Calculated properties

Pd3Te8 (R-3), at 8 GPa by PBEsol -> average volume per atom 22.4 Å³ per atom
SC16 GaAs, uniaxial strain ∥ [110]: +2% by PBEsol -> average volume per atom 21.0 Å³ per atom; vs observed: unstrained GaAs (F-43m): volume 22.59 Å³/atom (diffraction)
Mn2Ni4SiGe (P4/mmm) by PBEsol -> average volume per atom 11.3 Å³ per atom
USi3 (Pm-3m, #221) by CHGNet 0.3.0 (machine-learned potential) -> average volume per atom 16.3 Å³ per atom; vs observed: volume 16.36 Å³/atom (diffraction)
Nb4Pt3Rh (Pmmm, #47) by HSE06 -> average volume per atom 15.8 Å³ per atom
Na2LiSbSe4 (I-4, #82) by WC (remark: doubtful: it relaxed to a cell whose proportions differ from the given one's by over 8%) -> average volume per atom 26.6 Å³ per atom
Na2I3BrF2 (I4mm) by PET-MAD-S 1.6 (machine-learned potential) -> average volume per atom 28.7 Å³ per atom
Nb4MoSi3C8 (P3m1, #156) by PET-OMAD-S (machine-learned potential) -> average volume per atom 12.5 Å³ per atom
TiAl3-type Pd3In by PBEsol -> average volume per atom 15.7 Å³ per atom
C30H18 (C2/c), at 4 GPa by rVV10 -> average volume per atom 8.6 Å³ per atom; vs observed: C30H18 (C2/c) at ambient pressure: volume 10.65 Å³/atom (296 K, diffraction)
KO (Cmce), -0.75% uniaxial strain along [100] by HSE06 -> average volume per atom 19.1 Å³ per atom; vs observed: unstrained KO (Cmce): volume 19.10 Å³/atom (diffraction)
PbNb2O2F8 (P-1) by r2SCAN+rVV10 -> average volume per atom 17.6 Å³ per atom